crystal  symmetry  case  expt.  functional  remark  result
Mn$_{2}$Cr$_{3}$FeO$_{8}$  R$\bar{3}$m  neutral O vacancy defect (next to 3 Cr and 1 Mn), calculated in a cell of 28 atoms  -  TASK  -  net spin moment of the cell 8 μB; largest spin moment on one atom 4.580 μB
MnAu3  P63/mmc  (0001) surface, 9.4 Å film  -  SevenNet-l3i5 (machine-learned potential)  not the ground state  surface energy 0.66 J/m²
Pt3Au  P4/mmm  In substituting for Au, 25% In  -  r²SCAN  -  lattice constant a 2.806 Å; lattice constant c 8.110 Å; mean distance from the doped site to its 12 nearest neighbours 2.850 Å; change in volume per atom 0.646 %
ScNbO4  C2/m  (110) surface, 11.1 Å film  bulk ScNbO4 (monoclinic wolframite-type, P2/c): band gap 4.8 eV (powder, UV-vis diffuse reflectance)  LDA  -  theoretical band gap 3.42 eV
Ta$_{2}$BP  P6$_{3}$/mmc  (11$\bar{2}$0) surface plane, 8.3 Å thick film  -  HSE06  -  density of states within about 0.2 eV of the Fermi level 0.372 states/eV per atom
Sc$_{2}$BiTe  R$\bar{3}$m  (11$\bar{2}$0) surface plane, 6.2 Å thick film  -  BEEF-vdW  -  work function 3.90 eV
tetragonal strontium molybdate(VI)  -  Ba dopant on a Sr site, sublattice concentration 1/8  -  HSE06  doubtful: it includes the strain energy of another functional's geometry  substitution energy 0.13 eV
KLaSiS$_{4}$  P2$_{1}$  Ca dopant on a K site, sublattice concentration 1/4  -  HSE06  doubtful: it includes the strain energy of another functional's geometry  substitution energy 1.04 eV